DFT results

Calculations on W2ZnC [No. 166] with HSE06 hybrid DFT yield a density of states N(E) averaged over approximately E_F ± 0.2 eV of 0.314 states/eV per atom and an avg. Fermi velocity v_F of 4.342 10⁵ m/s.
With MACE-MPA-0 (machine-learned potential), we obtain for CuIn4ScO8 [No. 216] a polycrystalline shear modulus in the Voigt-Reuss-Hill approximation of 44.50 GPa, an E_VRH of 119.0 GPa, a C11 of 171.9 GPa, a C12 of 96.13 GPa, a C44 of 49.55 GPa and a Poisson's ratio (Voigt–Reuss–Hill average) of 0.337.
Calculations on SnSi4C5 [No. 156] with GFN1-xTB (tight binding) yield a bulk elastic modulus of 199 GPa.
Calculations on Y2Cu4Sb5 [No. 139] with HSE06 hybrid DFT yield a formation energy per atom of -0.54 eV per atom.
With HSE12, we obtain for ReIr8 [No. 139] a density of states N(E) averaged over approximately E_F ± 0.2 eV of 0.422 states/eV per atom.
Calculations on LaYLiAl [No. 99] with DFT-LDA yield a density of states N(E) averaged over approximately E_F ± 0.2 eV of 0.720 states/eV per atom and an avg. Fermi velocity v_F of 2.556 10⁵ m/s.
Calculations on B11 TiAu [No. 129] (+3% isotropic strain within the (110) plane) with DFT (PBEsol) yield a V/N of 17.0 Å3/atom. Experiment gives unstrained TiAu (Pm-3m) a volume of 17.23 Å³/atom (diffraction).
With HSE06 hybrid DFT, we obtain for rock-salt LuBi [Fm-3m] a calculated band gap of 0.00 eV. When it is measured, the band gap is 0 eV (metallic, no gap).
Calculations on Mn2O3 [No. 206] with vdW-DF-C09 yield a total magnetic moment per atom of 1.60 Bohr magnetons per atom.
Calculations on TiCu3 [No. 221] with SCAN (remark: doubtful: the cell isn't fully relaxed) yield a density of states N(E) averaged over approximately E_F ± 0.2 eV of 1.188 states/eV per atom, an avg. Fermi velocity v_F of 2.735 10⁵ m/s, a DOS spin polarization near E_F of 42.60 % and a maximum local spin moment of 0.915 Bohr magnetons.
With DFT (PBEsol), we obtain for Np2Rh2Sn [No. 127] a C13 of 122.4 GPa, a C33 of 168.1 GPa, a C44 of 36.84 GPa, a maximum local spin moment of 3.070 Bohr magnetons, a Poisson's ratio (Voigt–Reuss–Hill average) of 0.388 and a longitudinal wave velocity of the polycrystalline aggregate of 3.700 km/s.
With HSE06 hybrid DFT, we obtain for Ba2PtNiS6 [No. 225] a calculated band gap of 0.00 eV.